Task: estimate the HSE06 result for orthorhombic ordered GaAs<sub>0.75</sub>Sb<sub>0.25</sub> (Amm2, orthorhombic).
Answer: calculated band-gap energy 0.60 eV
Experimentally, GaAs0.75Sb0.25 (alloy, F-43m) has a band gap of 1.08 eV (film, 300 K, photoemission).

Task: estimate the r²SCAN result for hexagonal LiCaP (P-62m, hexagonal).
Answer: cell volume per atom 19.4 Å³ per atom

Q: What does PET-MAD-S 1.6 (machine-learned potential) give for orthorhombic Al<sub>2</sub>PAsO<sub>8</sub> (Cmmm, orthorhombic) (remark: without LO-TO splitting)?
A: The highest-frequency Γ mode without LO–TO splitting is 884 cm⁻¹.

Q: What does r²SCAN+rVV10 give for D022 NbGa<sub>3</sub> (ε_[001] = +0.8%, uniaxial)?
A: The cell volume per atom is 15.7 Å³ per atom.
In experiments on unstrained NbGa3 (I4/mmm), the volume is 15.65 Å³/atom (293 K, diffraction).

Task: estimate the PBEsol result for triclinic Au<sub>2</sub>HPS<sub>4</sub> (P1, triclinic) (remark: without LO-TO splitting).
Answer: highest-frequency Γ mode without LO–TO splitting 2452 cm⁻¹

Q: What does PBEsol give for monoclinic Na<sub>2</sub>YSbS<sub>4</sub> (P2/m, monoclinic)?
A: The static dielectric constant κ is 35.7.

Q: What does HSE06 give for monoclinic CaMnSe<sub>2</sub>O<sub>8</sub> (C2/m, monoclinic)?
A: The calculated band-gap energy is 4.07 eV.

Q: What does HSE06 give for cubic Mg<sub>4</sub>AgPt<sub>3</sub>Sb<sub>4</sub> (P-43m, cubic) (remark: doubtful: it includes the strain energy of another functional's geometry)?
A: The excess enthalpy over a mechanical mixture of F-43m MgPtSb and F-43m MgAgSb is 0.924 meV atom⁻¹.

Q: What does PBEsol give for FeCuN (P4/nmm) (at 12 GPa)?
A: The magnetization M is 0.52 μB per atom.

Task: estimate the PBEsol result for InGa5P3Bi3 (P3m1).
Answer: enthalpy of formation -0.01 eV per atom

Task: estimate the MACE-MPA-0 (machine-learned potential) result for Sc3Hf2ZrP6 (C2/m).
Answer: arithmetic mean of the Voigt and Reuss shear moduli 81.89 GPa, VRH Young's modulus 197.2 GPa, largest normal-mode wavenumber at the simulation cell's Brillouin-zone center 348.8 cm⁻¹, excess enthalpy over a mechanical mixture of R-3m ScHfP<sub>2</sub> and R-3m ScZrP<sub>2</sub> 0.11 meV atom⁻¹, Voigt-Reuss-Hill Poisson ratio ν<sub>VRH</sub> 0.204 and polycrystalline P-wave velocity 6.121 km s⁻¹

Q: What does PBEsol give for orthorhombic ZnAsTe (Pmn2<sub>1</sub>, orthorhombic) (remark: without LO-TO splitting)?
A: The highest-frequency Γ mode without LO–TO splitting is 228 cm⁻¹.